DFT results

IKO3 [R3c, rhombohedral]
functional: DD-r²SCANH with spin-orbit coupling
computed electronic band gap: 5.24 eV
experiment: IKO3 (P1): optical gap = 4.02 eV (single crystal, 298 K, optical absorption edge)

Ca2MnS3 [Pnma, orthorhombic]
functional: r²SCAN+rVV10
computed electronic band gap: 2.04 eV

Ca3Pb2Ga2SiO12 [I41/acd]
functional: DFT-HSE06
computed electronic band gap: 3.34 eV

AsSe2 [C2, monoclinic]
functional: DFT-HSE06
computed electronic band gap: 1.77 eV

HgSH [P21/c]
functional: DFT-HSE06
computed electronic band gap: 2.45 eV

ordered NaIn0.5Al0.5Te2 [I-4, tetragonal]
functional: DFT-HSE06
computed electronic band gap: 2.57 eV

InAsF6 [R-3]
functional: DD-RSH-CAM with spin-orbit coupling
computed electronic band gap: 6.38 eV

RaTa8O14 [Pbam]
functional: DFT-HSE06
computed electronic band gap: 1.02 eV

BaPbCl2F2 [P4/nmm]
functional: DFT-HSE06
computed electronic band gap: 5.42 eV

CoAl2O4 [Fd-3m]
functional: DFT-HSE06
computed electronic band gap: 5.09 eV
experiment: CoAl2O4 (Fd-3m): band gap = 3.9 eV (powder, nanostructure, diffuse reflectance)

ordered CuGaTe1.5S0.5 [C2, monoclinic]
functional: DFT-HSE06
computed electronic band gap: 1.42 eV

BeN4Si2Zn [Pc, monoclinic]
functional: DFT-HSE06
computed electronic band gap: 6.04 eV

AsCuLuO [P4/nmm, tetragonal]
functional: DFT-r2SCAN
computed electronic band gap: 0.00 eV

CaTe4Y2 [P2/m, monoclinic]
functional: DFT-HSE06
computed electronic band gap: 1.29 eV

Hf2S [Pnnm]
functional: DFT-r2SCAN
computed electronic band gap: 0.00 eV

Al2TeSe4 [I4/m]
functional: DFT-HSE06
computed electronic band gap: 2.19 eV

As2Ga2Sr [P2/m, monoclinic]
functional: DD-RSH-CAM with spin-orbit coupling
computed electronic band gap: 0.91 eV

ZnWO4 [P2/c]
functional: r²SCANh
computed electronic band gap: 4.20 eV

O6PSrV [P2_1/c, monoclinic]
functional: DFT-HSE06
computed electronic band gap: 4.08 eV

Al3C3Lu [P6_3/mmc, hexagonal]
functional: DFT-HSE06
computed electronic band gap: 0.70 eV

O2RbSc [R-3m, rhombohedral]
functional: an optimally tuned hybrid with spin-orbit coupling
computed electronic band gap: 5.75 eV

BCuSSe [Cc, monoclinic]
functional: r²SCANh
computed electronic band gap: 2.27 eV

CdP2Sn chalcopyrite
functional: DFT-HSE06
computed electronic band gap: 1.20 eV
experiment: band gap = 1.17 eV (chalcopyrite, 298 K, direct)

Ti2ReRh [Fm-3m]
functional: DFT-r2SCAN
computed electronic band gap: 0.00 eV